{"formula": "LaPb₃", "sg": "Pm3̄m", "xc": "PET-OMAD-S (machine-learned potential)", "formation energy [eV per atom]": -0.37, "observed": "formation enthalpy -229.3 kJ/mol (300 K, direct isoperibol calorimetry)"}
{"formula": "Heusler LuNi2Sn", "sg": "Fm-3m", "xc": "PBEsol", "formation energy [eV per atom]": -0.54}
{"formula": "TaVN₂", "sg": "Imm2", "xc": "WC", "remark": "doubtful: it includes the strain energy of another functional's geometry", "formation energy [eV per atom]": -1.34}
{"formula": "beta-silver iodide", "xc": "PW91", "formation energy [eV per atom]": -0.43, "observed": "formation enthalpy -61.8 kJ/mol (iodargyrite, 298 K)"}
{"formula": "B₂NAs", "sg": "P4̄m2", "xc": "PBE+D3(BJ)", "formation energy [eV per atom]": 0.04}
{"formula": "Ba₂ClF₃", "sg": "Pn3̄m", "xc": "PBEsol", "formation energy [eV per atom]": -3.43}
{"formula": "VFe2Cd", "sg": "Fm-3m", "xc": "PBEsol", "remark": "doubtful", "formation energy [eV per atom]": 0.27}
{"formula": "cesium chloride", "sg": "F4̄3m", "xc": "PBEsol", "formation energy [eV per atom]": -1.91, "observed": "CsCl (CsCl type, Pm-3m): formation enthalpy -433 kJ/mol (298 K)"}
{"formula": "LiIrIn₂", "sg": "Fm3̄m", "xc": "PET-OMAD-S (machine-learned potential)", "formation energy [eV per atom]": -0.32}
{"formula": "HfRuPtSi₂", "sg": "I4̄m2", "xc": "PBE", "formation energy [eV per atom]": -0.78}
{"formula": "Li5Zn2", "sg": "R-3m", "xc": "PW91", "formation energy [eV per atom]": -0.11}
{"formula": "Hf₂ZrCN₂", "sg": "P3̄m1", "xc": "PET-OMat-S (machine-learned potential)", "formation energy [eV per atom]": -1.58}
{"formula": "B19 MoIr", "xc": "vdW-DF", "formation energy [eV per atom]": -0.33}
{"formula": "B11 ZrAg", "sg": "P4/nmm", "xc": "PBEsol", "formation energy [eV per atom]": -0.15}
{"formula": "zinc-blende cadmium telluride", "xc": "r²SCAN", "formation energy [eV per atom]": -0.56, "observed": "formation enthalpy -24 kcal/mol (300 K)"}
{"formula": "3C-silicon carbide", "xc": "PET-OMat-S (machine-learned potential)", "formation energy [eV per atom]": -0.27, "observed": "formation enthalpy -62.7 kJ/mol (3C, 298 K)"}
{"formula": "Ti₂VCN₂", "sg": "P3m1", "xc": "r²SCAN", "formation energy [eV per atom]": -1.46}
{"formula": "Cu3AgI4", "sg": "P-43m", "xc": "PBE", "formation energy [eV per atom]": -0.27}
{"formula": "Nb2AlC MAX phase", "sg": "P63/mmc", "xc": "LDA", "remark": "doubtful: it includes the strain energy of another functional's geometry", "formation energy [eV per atom]": -0.58}
{"formula": "TaNbSi", "sg": "P3m1", "xc": "PBEsol", "formation energy [eV per atom]": -0.06}
{"formula": "RhCuAl2", "sg": "Fm-3m", "xc": "r²SCAN", "formation energy [eV per atom]": -0.67}
{"formula": "vanadium aluminum carbide MAX phase", "xc": "PBE", "formation energy [eV per atom]": -0.57, "observed": "formation enthalpy -188.3 kJ/mol (298 K, from measured equilibrium temperature)"}
{"formula": "CuNiAl₃", "sg": "P3m1", "xc": "RPBE", "remark": "doubtful: it includes the strain energy of another functional's geometry", "formation energy [eV per atom]": -0.39}
{"formula": "TiWIrAl", "sg": "F4̄3m", "xc": "LDA", "formation energy [eV per atom]": -0.35}